DFT results

- CsKHCl (space group P4mm), [001] axis strained uniaxially by +2.4%: GGA-PBEsol strain energy per atom 0.830 meV/atom, uniaxial tensile stress (negative in compression) 0.370 GPa
- InSbSTe2 (space group R3m), on the lattice of BiSbSTe2: PBE+D3(BJ) mean NN distance 2.916 angstrom, In-site bond length averaged over the 6 nearest neighbours 2.894 angstrom
- Fe4S2TeSe (space group P-6m2): GGA-PBEsol crystal density 7.598 g/cm³, mean NN distance 2.327 angstrom
- Li2FeNiO4 (space group I-4m2), +1.6% (110) biaxial strain, out-of-plane dimension fixed: GGA-PBEsol (remark: doubtful) DOS near EF (about ±0.2 eV) 0.563 states/eV per atom
- TiSnS3Se, 2D form, strained +2% along both in-plane axes: PBEsol+SOC WF 5.97 eV
- InGaAlP3 (space group P3m1), +3% isotropic strain within the (0001) plane: GGA-PBEsol (remark: without LO-TO splitting) ω_max(Γ) 423 cm^-1
- pyrite-type CoTe2: DFT-LDA (remark: doubtful: it includes the strain energy of another functional's geometry) E_form -0.26 eV per atom; vs observed: CoTe2 (Pnnm): formation enthalpy -19.5 kcal/mol (measured at 603-723 K, corrected to 298 K with estimated heat capacity change, emf cell)
- Cu2InGaO4 (space group C2/m), [001] axis strained by +2%, remaining dimensions unchanged: r2SCAN meta-GGA calculated energy gap 0.74 eV
- Ru4SnSi3 (space group R3): PET-OMAD-S (machine-learned potential) elastic stiffness constant C44 87.79 GPa, νH 0.305, speed of sound (longitudinal, polycrystalline) 5.840 km s⁻¹, transverse wave speed cT in a polycrystalline solid 3.094 km s⁻¹, θD from the mean sound velocity 427.8 K
- fcc Co: GGA-PBE DOS near EF (about ±0.2 eV) 1.188 states/eV per atom, average electron speed at the Fermi level 3.697 10⁵ m/s, spin polarisation near the Fermi level -74.44 %, Voigt–Reuss–Hill shear modulus 101.3 GPa, aggregate Young's modulus Y (VRH) 262.0 GPa, elastic stiffness constant C11 291.9 GPa; vs observed: Young's modulus 199.7 GPa (β (fcc), 298 K), C11 225 GPa (298 K); Co (P63/mmc): shear modulus 74.82 GPa (polycrystal, 298 K)
- Li2AgPb (space group F-43m): rev-vdW-DF2 DOS near EF (about ±0.2 eV) 0.274 states/eV per atom, average electron speed at the Fermi level 10.01 10⁵ m/s
- Ca2In2O5 (space group C2/c): GGA-PBEsol hole effective mass (harmonic mean over directions) 0.684 m0, Voigt–Reuss–Hill shear modulus 48.47 GPa, aggregate Young's modulus Y (VRH) 127.3 GPa, structural energy difference relative to the Ima2 form 76.24 meV/atom, νH 0.313
- WMoS4, 2D form, uniaxially strained by -0.75% along a shortest lattice vector: HSE06 hybrid DFT ionization potential 6.23 eV
- wurtzite ZnO (space group P6_3mc): HSE03 calculated smallest valence-to-conduction band gap at the same k-point 2.262 eV; vs observed: band gap 3.2 eV (wurtzite)
- cubic CsPbBr3 (space group Pm-3m): GW (G₀W₀@PBE) calculated energy gap 2.43 eV
- BaI2 (space group Pnma): GGA-PBE (remark: doubtful) hole effective mass (harmonic mean over directions) 0.726 m0
- Cd2I3Cl (space group R-3m), +0.8% isotropic strain within the (0001) plane: PBEsol+D3(BJ) calculated smallest valence-to-conduction band gap at the same k-point 1.818 eV
- PtPdCl8 (space group Imm2): RPBE E_form -0.40 eV per atom
- Ti3Mo3Si4 (space group Amm2): GGA-PBE E_form -0.58 eV per atom
- SnSiO4 (space group C2): SevenNet-l3i5 (machine-learned potential) (remark: without LO-TO splitting) ω_max(Γ) 1120 cm^-1
- MgY4P4O (space group P-43m): MACE-MPA-0 (machine-learned potential) (remark: without LO-TO splitting) ω_max(Γ) 484 cm^-1
- Hf3ZrO8 (space group Pmm2), at p = 6 GPa: GGA-PBEsol atomic volume 10.7 Å3/atom
- ReSeTe, sheet: r2SCAN meta-GGA (remark: doubtful) WF 3.69 eV
- Ge3NbO8 (space group P-4m2), constrained to the Hf3NbO8 lattice: SCAN calculated energy gap 0.00 eV
- InGaNSb (space group Pmc21): DFT-LDA DOS near EF (about ±0.2 eV) 0.123 states/eV per atom
- FeTeSe (space group Pmn2_1), [010] axis strained uniaxially by +1.5%: GGA-PBE atomic volume 19.6 Å3/atom
- CoRuGeSi (space group Pm): GGA-PBEsol (remark: doubtful: it includes the strain energy of another functional's geometry) E_form -0.39 eV per atom
- rock-salt CaS (space group Fm-3m), +2% uniaxial strain along [001]: revPBE atomic volume 24.2 Å3/atom; vs observed: unstrained CaS (Fm-3m): volume 23.03 Å³/atom (diffraction)
- GaBAs2 (space group R3m), +2% isotropic strain within the (10-10) plane: GGA-PBEsol strain energy per atom 9.099 meV/atom, ⟨σ∥⟩ (tension positive) 3.945 GPa
- K2Pd3Se4 (space group Fddd): PET-OMAD-S (machine-learned potential) atomic volume 24.9 Å3/atom
- bcc Al: r2SCAN meta-GGA atomic volume 16.2 Å3/atom; vs observed: Al (Fm-3m): volume 16.60 Å³/atom (diffraction)
- ScPb2TaO6 (space group Pmm2): GGA-PBEsol maximum first-shell Pb–neighbour separation r_max 2.658 angstrom